Within r2SCAN0, chalcostibite CuSbS2 [Pnma] (-0.5% biaxial strain in the (001) plane) is found to have a calculated VBM–CBM gap of 2.47 eV. In experiments on CuSbS2 (Pnma), the optical gap is 1.4 eV (taken as an indirect edge, at an unstated temperature, by diffuse reflectance, on a powder).

Within r2SCAN, NbVMn2 [Fm-3m] (remark: doubtful: a missing or small moment may come from starting with too little spin, or none) is found to have a C44 of 82.56 GPa.

Within PBEsol, GaN [P42/mnm] (remark: without LO-TO splitting) is found to have a top zone-centre optical mode of 730 cm-1. When GaN (F-43m) is measured, the highest zone-centre phonon is 552 cm⁻¹.

ordered CdBr1.5Cl1.5 [C2] was studied in PBEsol, where its average high-frequency dielectric constant equals 3.186 and its mean long-wavelength refractive index equals 1.785.

SrSnP2O8 [C2/m] was studied in SevenNet-l3i5 (machine-learned potential), where its frequency of the lowest Γ-point optical mode (negative values denote imaginary frequencies) equals -28.63 cm-1.

Sr2LaRuO6 [P-1] was studied in MS-B86bl (remark: not the ground state), where its maximum local spin moment equals 2.075 μ_B.

HfZrPd3Ag [Imm2] was studied in SevenNet-0 (machine-learned potential), where its heat of formation equals -0.61 eV/atom.

MnFeNiGa [F-43m] (at 2.5 GPa) was studied in PBEsol (remark: without LO-TO splitting), where its top zone-centre optical mode equals 268 cm-1.

La2AlCd [P4/mmm] was studied in PBEsol, where its C13 equals 47.05 GPa, its C33 equals 68.28 GPa, its C44 equals 35.05 GPa, its isotropic Poisson ratio (VRH) equals 0.308, its polycrystalline P-wave velocity equals 3.555 km s⁻¹ and its shear sound speed (polycrystalline) equals 1.874 km s⁻¹.

Within PET-MAD-S 1.6 (machine-learned potential), Ca4Ru3IrGa2Si2 [Fmm2] is found to have a G_Hill of 36.19 GPa, a Hill-averaged Young's modulus of 86.26 GPa, a max. Γ phonon freq. (computed cell) of 390.9 cm-1, a mixing enthalpy with respect to P4mm Ca2Ir2GaSi and P4mm Ca2Ru2GaSi of -9.178 meV atom⁻¹, an isotropic Poisson ratio (VRH) of 0.192 and a polycrystalline P-wave velocity of 4.111 km s⁻¹.

Within HSE06, infinite-layer SrCuO2 (+2.25% uniaxial strain along [100]) (remark: without LO-TO splitting) is found to have a top zone-centre optical mode of 541 cm-1. Measurements on unstrained SrCuO2 (Cmcm) find a highest zone-centre phonon of 580 cm⁻¹ (single crystal, polarized far-infrared reflectivity fit).

Within PBEsol, ordered Mg0.5Hg0.5O [P63/mmc] is found to have a bulk elastic modulus of 105 GPa.